ordered Mg₀.₂Zn₀.₈S, (112̄0)-cut slab, ~8 Å thick, indexed on the ordered crystal's axes | PBE | lattice constant a 6.725 Å | lattice constant b 16.04 Å | mean distance to the nearest neighbour 2.306 Å | height between the outermost atoms 6.318 Å
PdTiSi₂ [Pmn2₁], Al on the Si site (next to 4 Pd, 4 Si and 3 Ti), 1 out of 16 | PBEsol | lattice constant a 3.917 Å | lattice constant b 5.725 Å | lattice constant c 5.052 Å | mean distance from the doped site to its 11 nearest neighbours 2.698 Å | change in volume per atom 0.365 %
Sn₃Pb₃Ca₂ [P4̄m2], Y on the Ca site (next to 4 Pb and 8 Sn), 25% Y doping | PBEsol | lattice constant a 4.776 Å | lattice constant c 9.502 Å | mean distance from the doped site to its 12 nearest neighbours 3.351 Å | change in volume per atom -0.954 %
GaInO₃ [R32] | PBE | lattice constant a 5.345 Å | lattice constant c 14.12 Å
orthorhombic NiGe [Pnma] | LDA | lattice constant a 5.236 Å | lattice constant b 3.428 Å | lattice constant c 5.674 Å | density 8.566 g/cm³ | mean distance to the nearest neighbour 2.298 Å | shortest distance between two atoms 2.298 Å; vs measured: a = 5.4, b = 3.45, c = 5.85 Å (powder, X-ray diffraction, on the paper's own axes)
Ru₂TaTi [P4/mmm] | PBEsol | lattice constant a 3.067 Å | lattice constant c 6.280 Å
RhCu2Al2 [R3m], Si substituting for Al (next to 6 Al, 3 Cu and 3 Rh), 25% Si | r2SCAN | lattice constant a 2.760 Å | lattice constant c 30.15 Å | mean distance from the doped site to its 12 nearest neighbours 2.604 Å | change in volume per atom -0.717 %
cuprite (Cu₂O) | PBEsol | lattice constant a 4.249 Å | density 6.196 g/cm³ | mean distance to the nearest neighbour 1.840 Å | shortest distance between two atoms 1.840 Å; vs measured: a = 4.26 Å (cubic), density = 6.1 g/cm³
Pd2InSb [P4/mmm] | PBEsol | lattice constant a 4.654 Å | lattice constant c 3.341 Å
antiperovskite Ca3PbO [Pm-3m] | PBE | lattice constant a 4.873 Å | density 4.929 g/cm³ | mean distance to the nearest neighbour 2.638 Å | mean distance from Pb to its 12 nearest neighbours 3.445 Å; vs measured: a = 4.847 Å (diffraction)
Te-I | PBEsol | lattice constant a 4.323 Å | lattice constant c 5.949 Å | density 6.602 g/cm³ | mean distance to the nearest neighbour 2.905 Å | shortest distance between two atoms 2.905 Å; vs measured: a = 4.457, c = 5.927 Å (hexagonal), density = 6.24 g/cm³ (hexagonal-rhombohedral, metallic)
MgGeN₂ [P3m1], at a (0001) biaxial strain of +2%, indices referred to the ordered structure's axes | PBEsol | lattice constant a 3.273 Å | lattice constant c 5.316 Å
ordered Pt₂Ge₀.₅Si₀.₅ [Cmmm] | r2SCAN | lattice constant a 5.609 Å | lattice constant b 6.092 Å | lattice constant c 5.630 Å
FePS₃ [C2/m], Cl on the S site (site 1 of 2), 16.7% Cl doping | rev-vdW-DF2 | lattice constant a 5.751 Å | lattice constant b 10.47 Å | lattice constant c 6.619 Å | mean distance from the doped site to its nearest neighbour 2.093 Å | change in volume per atom 3.628 %
ZnHg₂Cd₂Te₅ [Cm], Sb on the Cd site (site 2 of 2), 1 out of 6 | PBEsol | lattice constant a 7.960 Å | lattice constant b 4.549 Å | lattice constant c 18.88 Å | mean distance from the doped site to its 4 nearest neighbours 2.988 Å | change in volume per atom 1.930 %
rocksalt ThN [Fm3̄m] | r2SCAN | lattice constant a 5.169 Å | density 11.83 g/cm³ | mean distance to the nearest neighbour 2.585 Å | shortest distance between two atoms 2.585 Å; vs measured: a = 5.159 Å (fcc), density = 11.9 g/cm³
Pb₂TiS₆ [P3̄m1], N on the S site (site 1 of 3), 4.17% N doping | PBE+D3(BJ) | lattice constant a 3.684 Å | lattice constant c 16.43 Å | mean distance from the doped site to its 3 nearest neighbours 2.279 Å | change in volume per atom -2.292 %
AlIn₂N₃ [Cm] | r2SCAN | lattice constant a 17.69 Å | lattice constant b 3.379 Å | lattice constant c 5.513 Å | β of the conventional cell 90.17 °
TiWTe8 [P422] | PBEsol | lattice constant a 6.429 Å | lattice constant c 6.784 Å | density 7.417 g/cm³ | mean distance to the nearest neighbour 2.821 Å | shortest distance between two atoms 2.817 Å
ScGe₂SbSe₅, Cd on the Sb site in a sheet, 1 out of 4 | PBE | lattice constant a 3.955 Å | height between the outermost atoms 13.32 Å | mean distance from the doped site to its 6 nearest neighbours 2.892 Å | change in area per atom -1.464 %
L12 AgPt3 [Pm-3m], Au substituting for Ag, 1 in 8 | PBE | lattice constant a 3.997 Å | mean distance from the doped site to its 12 nearest neighbours 2.832 Å | change in volume per atom 0.120 %
ordered Hf₀.₇₅Zr₀.₂₅O₂ [Amm2], Si on the Hf site (site 1 of 2), 1 out of 6 | r2SCAN | lattice constant a 3.574 Å | lattice constant b 7.152 Å | lattice constant c 10.09 Å | mean distance from the doped site to its 4 nearest neighbours 1.690 Å | change in volume per atom -2.556 %
In4Te3 [R-3m], Sb substituting for In (next to 6 Te), 1 in 16 | r2SCAN | lattice constant a 4.393 Å | lattice constant c 38.90 Å | mean distance from the doped site to its 6 nearest neighbours 3.142 Å | change in volume per atom 0.888 %
ScBaGeH [P6̄m2], Cs on the Ba site, 1 out of 8 | r2SCAN | lattice constant a 4.750 Å | lattice constant c 4.713 Å | mean distance from the doped site to its 3 nearest neighbours 2.879 Å | change in volume per atom 0.332 %
ordered WSe₀.₂₅Te₁.₇₅ [P3m1] | rev-vdW-DF2 | lattice constant a 3.506 Å | lattice constant c 27.98 Å
Al₆ZnSiN₈ [Pm], C on the N site (site 1 of 6), 1 out of 16 | PBE | lattice constant a 5.000 Å | lattice constant b 6.340 Å | lattice constant c 5.426 Å | mean distance from the doped site to its 4 nearest neighbours 1.979 Å | change in volume per atom 0.976 %
Ge4Si [Imma] | PBEsol | lattice constant a 3.988 Å | lattice constant b 3.992 Å | lattice constant c 28.07 Å
SnMoSi [P3₂12], Al on the Sn site, 16.7% Al doping | PBEsol | lattice constant a 4.896 Å | lattice constant c 6.900 Å | mean distance from the doped site to its 10 nearest neighbours 2.740 Å | change in volume per atom -2.137 %
GeSnSi₄N₈ [P1], B on the Si site (site 4 of 4), 1 out of 8 | PBEsol | lattice constant a 5.713 Å | lattice constant b 5.776 Å | lattice constant c 5.767 Å | mean distance from the doped site to its 4 nearest neighbours 1.658 Å | change in volume per atom -2.213 %
AlGaAu [R3̄m], Cu on the Au site, 1 out of 8 | PBEsol | lattice constant a 4.245 Å | lattice constant c 20.80 Å | mean distance from the doped site to its 8 nearest neighbours 2.512 Å | change in volume per atom -1.722 %
Ta₂NbTi₂C₅ [R3m], B on the C site (next to 3 Nb and 3 Ta), 20% B doping | PBEsol | lattice constant a 3.124 Å | lattice constant c 38.21 Å | mean distance from the doped site to its 6 nearest neighbours 2.255 Å | change in volume per atom 1.732 %
cubic TiSrO₃, La on the Sr site, 14.3% La doping | PBE | lattice constant a 3.943 Å | mean distance from the doped site to its 12 nearest neighbours 2.741 Å | change in volume per atom 0.167 %